Ti2CN (P4/mmm), at 8 GPa / GGA-PBE / cell volume per atom 9.6 Å³/atom
Mo4AlS8 (F-43m) / AM05 / cell volume per atom 17.4 Å³/atom; vs experiment: volume = 17.65 Å³/atom (diffraction)
C4Nb3Ta (Pmmm, No. 47), -1.5% uniaxial strain along [001] / GGA-PBEsol (remark: doubtful) / strain-induced change in total energy 3.727 meV atom⁻¹
BaO3Zr (I4/mcm, No. 140), -1.5% uniaxial strain along [001], other dimensions held / GGA-PBEsol (remark: doubtful) / directional harmonic mean hole mass ⟨1/m_h*⟩⁻¹ 1.305 m₀